tetragonal RhRuSn4 in I422, tetragonal was studied in SevenNet-0 (machine-learned potential), where its volume equals 20 Å3/atom.

tetragonal AgGaMn2Te4 in I-42m, tetragonal was studied in DFT-PBEsol (remark: not the ground state), where its volume equals 30 Å3/atom.

8H-silicon carbide in P63mc, hexagonal ([0001] axis strained uniaxially by -1.5%) was studied in DFT-r2SCAN, where its volume equals 10 Å3/atom. Measurements on unstrained SiC (8-layer polytype, P63mc) find a volume of 10.34 Å³/atom (diffraction).

rhombohedral Be3SeTe3Zn in R3m, rhombohedral was studied in PET-OMAD-S (machine-learned potential), where its volume equals 22 Å3/atom.

Within r²SCAN-L, orthorhombic GaMg in Cmmm, orthorhombic is found to have a volume of 18 Å3/atom. Measurements on GaMg (I41/a) find a volume of 19.16 Å³/atom (diffraction).

trigonal Cs2F6Pb in P-3m1, trigonal (3 GPa) was studied in DFT-r2SCAN, where its volume equals 18 Å3/atom.

tetragonal Ca2LiNSe in P4/mmm, tetragonal was studied in r²SCAN+D3(BJ)-ATM, where its volume equals 18 Å3/atom.

Within PET-OMAD-S (machine-learned potential), hexagonal CdSe2Zn in P63mc, hexagonal is found to have a volume of 25 Å3/atom.

GaB3As4 in R3m (at 10 GPa) was studied in HSE12, where its volume equals 15 Å3/atom.

Cd2SiGeN4 in I-4 was studied in MACE-MPA-0+D3(BJ) (machine-learned potential), where its volume equals 12 Å3/atom.

Within MACE-MPA-0 (machine-learned potential), rhombohedral F6ScTl in R-3, rhombohedral (remark: doubtful) is found to have a volume of 19 Å3/atom.

rhombohedral C3Ge2 in R3m, rhombohedral was studied in HSEsol, where its volume equals 11 Å3/atom.

Within BEEF-vdW, hexagonal Hg3S2Se in P63mc, hexagonal is found to have a volume of 29 Å3/atom.

triclinic AsNa2PS4 in P1, triclinic ([001] axis strained uniaxially by +2%) was studied in DFT-PBEsol, where its volume equals 23 Å3/atom.

Within MS2, Mg2Ta2O7 in C2/m is found to have a volume of 13 Å3/atom.

rhombohedral SSe3Sn5Te in R3m, rhombohedral was studied in DFT (LDA), where its volume equals 26 Å3/atom.